{"compound": "Hf3Sb", "space_group": "I-4", "method": "HSE03", "calculated E_gap [eV]": 0.00}
{"compound": "MgZn2O3", "space_group": "Pmn2_1", "system": "(100) surface plane, film 9.7 angstroms in thickness", "method": "HSE06", "calculated E_gap [eV]": 3.27, "expt.": "MgZn2O3 (alloy, P63mc): band gap = 3.99 eV (film, optical transmission)"}
{"compound": "CeNiAl4", "space_group": "Cmcm", "method": "HSE06", "calculated E_gap [eV]": 0.00, "expt.": "band gap = 0 eV (a metal, no gap)"}
{"compound": "BeHgS2", "space_group": "R3m", "system": "(11-20) surface plane, film 5.6 angstroms in thickness", "method": "HSE12", "calculated E_gap [eV]": 3.09}